With r2SCAN+SOC, we obtain for BaAsF [Cmcm] (+2% equibiaxial strain in (001), other strain components zero) a theoretical band gap of 0.00 eV. Calculations on Cu2CdGeSe2Te2 [C2] with DFT-r2SCAN yield a theoretical band gap of 0.18 eV. Calculations on Sr3BN3 [P4/mmm] with r2SCAN0 yield a theoretical band gap of 2.26 eV. With rVV10, we obtain for HfSnSe2Te2 [C2/m] (+2% equibiaxial strain in (100), other strain components zero) a theoretical band gap of 0.00 eV. Calculations on CdIn3Ga8 [P-4m2] with DFT-r2SCAN yield a theoretical band gap of 0.00 eV. With B3PW91, we obtain for greenockite (cadmium(II) sulfide) (-1% [0001] uniaxial strain) a theoretical band gap of 2.54 eV. Experimentally, unstrained CdS (wurtzite, P63mc) has a band gap of 2.45 eV (direct). With rev-vdW-DF2, we obtain for silicon phosphide [P6_3mc] a theoretical band gap of 0.00 eV. When SiP (Cmc21) is measured, the band gap is 1.71 eV. Calculations on beta-tungsten monoboride (uniaxially strained by +1% along [001], zero transverse strain) with DFT-HSE06 yield a theoretical band gap of 0.00 eV. As measured, unstrained WB (Cmcm) has a band gap of 0 eV (a metal, no gap). With DD-PBE0, we obtain for Sc3TaO7 [C222_1] a theoretical band gap of 5.46 eV. With evGW0@r2SCAN, we obtain for ordered SrSi0.5Ge0.5O3 [P2_1] a theoretical band gap of 6.91 eV. With DFT-HSE06, we obtain for Rb2CaCl2I2 [I4/mmm] a theoretical band gap of 5.19 eV. With DFT-HSE06, we obtain for ScAgO [P4/nmm] (on the lattice of LuAgO) a theoretical band gap of 0.00 eV.